First-principles data

Q: What does LDA give for TaWSe4 (P-3m1) (+1% biaxial strain in the (0001) plane)?
A: The density of states within about 0.4 eV of the Fermi level is 0.364 states/eV per atom.

Task: estimate the r2SCAN result for Sr3AlAs3 (Cmce, no. 64).
Answer: lattice constant a 19.22 Å, lattice constant b 6.597 Å, lattice constant c 12.74 Å, density 4.231 g/cm³, mean distance to the nearest neighbour 2.772 Å and shortest distance from Sr to its first shell of neighbours 3.132 Å
As measured, Sr3AlAs3 (Cmce) has a = 19.149 Å (single crystal, 200 K, single-crystal X-ray diffraction, on the paper's own axes). As measured, Sr3AlAs3 (orthorhombic) has a density of 4.29 g/cm³ (200 K, from X-ray cell).

Task: estimate the HSE06 result for CdHgTe2 (P3m1).
Answer: calculated smallest direct gap 0.398 eV

Task: estimate the PBE result for La2NiTiO6 (Fm-3m) (remark: not the ground state).
Answer: net magnetic moment 0.2 μB per atom